{"compound": "SrVTeO6", "space_group": "P312", "method": "r2SCAN", "bulk modulus K [GPa]": 104}
{"compound": "Ca3NO3Y", "space_group": "No. 121", "method": "r2SCAN", "shear elastic modulus [GPa]": 84, "elastic modulus [GPa]": 204}
{"compound": "GdH6K2Li (111)", "space_group": "No. 225", "method": "r2SCAN+rVV10", "remark": "perhaps lowered by a distortion", "surface energy γ [J m⁻²]": 0.37}
{"compound": "CoOs3Si4 (01-12)", "space_group": "No. 146", "method": "r2SCAN", "surface energy γ [J m⁻²]": 2.06}
{"compound": "CdH24K4Mg7Na4", "space_group": "No. 12", "method": "r2SCAN", "heat of formation [eV/atom]": -0.28}
{"compound": "NiO6TaW", "space_group": "No. 102", "method": "r2SCAN", "bulk modulus K [GPa]": 214}
{"compound": "CdGe2Li4Se6Te", "space_group": "No. 9", "method": "derived from HSE06, and from the study of doping limits (r2SCAN, against HSE06's band edges)", "Fermi energy range ΔE_F between the two doping limits [eV]": 0.73}
{"compound": "S9Sc8Se3Tl", "space_group": "No. 8", "method": "r2SCAN", "crystal density [g/cm³]": 3.61, "signed distance to the hull of all other phases (positive above) [meV per atom]": 28, "atomisation energy per atom [eV/atom]": 5.28, "total density of states (TDOS) at E_F [per eV per atom]": 0.24}
{"compound": "BaGeK2Te4", "space_group": "No. 114", "method": "HSE06", "computed band gap [eV]": 1.40}
{"compound": "Mo26Sb", "space_group": "No. 229", "method": "r2SCAN", "computed band gap [eV]": 0.00}
{"compound": "InS3Sb2Se3", "space_group": "No. 8", "method": "r2SCAN+rVV10", "heat of formation [eV/atom]": -0.31}
{"compound": "CF2O4S (203)", "space_group": "No. 113", "method": "r2SCAN+rVV10", "surface energy γ [J m⁻²]": 0.11}
{"compound": "Cu4Pd2Pt", "space_group": "No. 2", "method": "r2SCAN", "crystal density [g/cm³]": 12.05, "signed distance to the hull of all other phases (positive above) [meV per atom]": 9, "atomisation energy per atom [eV/atom]": 4.34, "total density of states (TDOS) at E_F [per eV per atom]": 0.30}
{"compound": "Ba4SrH4(CN2)3", "space_group": "No. 166", "method": "HSEsol", "computed band gap [eV]": 3.84}
{"compound": "GaRh2Ti", "space_group": "No. 12", "method": "PBEsol", "cell volume per atom [A^3/atom]": 13.9}
{"compound": "AuGa16Os6Sc6", "space_group": "No. 225", "method": "r2SCAN", "cell volume per atom [A^3/atom]": 16.7}
{"compound": "Mo3O12Tl2Zn2", "space_group": "No. 198", "method": "r2SCAN", "crystal density [g/cm³]": 5.47, "signed distance to the hull of all other phases (positive above) [meV per atom]": 11, "atomisation energy per atom [eV/atom]": 4.92}
{"compound": "Au2Y", "space_group": "No. 139", "method": "r2SCAN+rVV10", "cell volume per atom [A^3/atom]": 20.5}
{"compound": "Ga3Ge7Hf6Te2", "space_group": "No. 119", "method": "r2SCAN+rVV10", "shear elastic modulus [GPa]": 71, "elastic modulus [GPa]": 174}
{"compound": "B6O12U", "space_group": "No. 148", "method": "r2SCAN", "bulk modulus K [GPa]": 42}
{"compound": "AsCaCdHO5", "space_group": "No. 58", "method": "r2SCAN", "heat of formation [eV/atom]": -1.85}
{"compound": "Cu2GeHgSe2Te2", "space_group": "No. 5", "system": "hydrogen in an interstitial position", "method": "a hydrogen-like model (on r2SCAN+rVV10's band mass)", "remark": "a hydrogen-like estimate", "deepest defect energy level (above the VBM or below the CBM, whichever is closer) [eV]": 0.00, "E_C − E_D [eV]": 0.00}
{"compound": "Ba9Pd6O2", "space_group": "R-3", "system": "(10-11) surface", "method": "PBEsol", "work function [eV]": 2.38}
{"compound": "Al2BiTi4", "space_group": "No. 69", "method": "r2SCAN", "shear elastic modulus [GPa]": 38, "elastic modulus [GPa]": 97}
{"compound": "O8Sn3Ti", "space_group": "No. 71", "method": "r2SCANh", "computed lowest direct bandgap [eV]": 3.56, "computed electronic band gap E_g with SOC included [eV]": 3.48, "crystal density [g/cm³]": 6.37, "signed distance to the hull of all other phases (positive above) [meV per atom]": 28}
{"compound": "Ag2S3Si (11-1)", "space_group": "No. 12", "method": "HSE06, as a correction to r2SCAN+rVV10", "HSE06 E_vac − E_VBM at the most stable surface [eV]": 6.50, "HSE06 electron affinity [eV]": 4.03}
{"compound": "Ca15Ge9O32", "space_group": "No. 1", "method": "r2SCAN", "signed distance to the hull of all other phases (positive above) [meV per atom]": 30}
{"compound": "Al5GaS12Zn4", "space_group": "No. 1", "method": "r2SCAN", "crystal density [g/cm³]": 2.98, "signed distance to the hull of all other phases (positive above) [meV per atom]": 45, "atomisation energy per atom [eV/atom]": 3.91}
{"compound": "Ni2Pt3Rh3 (100)", "space_group": "No. 229", "method": "r2SCAN", "surface energy γ [J m⁻²]": 2.32}
{"compound": "FeSi16H12", "space_group": "P-1", "method": "r2SCAN", "crystal density [g/cm³]": 1.67, "signed distance to the hull of all other phases (positive above) [meV per atom]": 144, "atomisation energy per atom [eV/atom]": 3.59}
{"compound": "chalcopyrite AgInTe2", "measured": "volume = 33.02 Å³/atom (diffraction)", "method": "r2SCAN", "cell volume per atom [A^3/atom]": 34.1}
{"compound": "Bi6IrO12", "space_group": "R-3", "system": "(21-31) surface", "method": "r2SCAN", "remark": "perhaps lowered by a distortion", "surface energy γ [J m⁻²]": 0.43}